Calculated properties

We ran r2SCAN meta-GGA on Fe₅Ni₂Ir (space group #139) and found that its real part of the dielectric function at 633 nm is -2.1 and its imaginary part of the relative permittivity at 633 nm is 21.
When BaMgZn2Ga2 (space group P-3m1) is calculated with r2SCAN meta-GGA, the Fermi-level DOS projected onto Ba 5d orbitals (per eV per Ba atom) is 0.84, the Fermi-level DOS projected onto Zn 3d orbitals (per eV per Zn atom) is 0.013, the Fermi-level DOS projected onto Ga 4s orbitals (per eV per Ga atom) is 0.019 and the Fermi-level DOS projected onto Ga 4p orbitals (per eV per Ga atom) is 0.61.
We ran r²SCAN+U on Mg₂CoNb₂O₈ (space group #15) and found that its hole effective mass along [010] is 4.6 m₀ and its m_h at 3° to [001] is 5.6 m₀.
When Li₃USn₂S₆ (space group #12) is calculated with r2SCAN meta-GGA, the hole mass 6° off the a-axis is 0.35 m₀, the hole effective mass along [010] is 0.78 m₀ and the hole effective mass at 6° from the normal to the ab plane is 3.1 m₀.
We ran r²SCAN + spin-orbit coupling on SrCuScS₃ (space group #12) and found that its E_g (r2SCAN+SOC) is 0.56 eV. Experimentally, SrCuScS3 (Cmcm) has a band gap of 2.24 eV (powder, diffuse reflectance).
We ran r2SCAN meta-GGA on Cu₆Zn₂Ga (space group #12) and found that its avg. Bader vol. (Cu) is 12.1 Å3, its avg. Bader vol. (Zn) is 11.9 Å3 and its avg. Bader vol. (Ga) is 13.5 Å3.
When Ba₃RhZn (space group #59) is calculated with r²SCAN+rVV10, the CIELAB lightness L* is 78, the CIE 1976 a* coordinate is -2, the CIELAB b* is -3 and the chroma C* is 3.
When MgNbPd₂ (space group #123) is calculated with r2SCAN meta-GGA, the Mg–Pd nearest-neighbor distance is 2.74 angstrom and the Nb–Pd nearest-neighbor distance is 2.83 angstrom.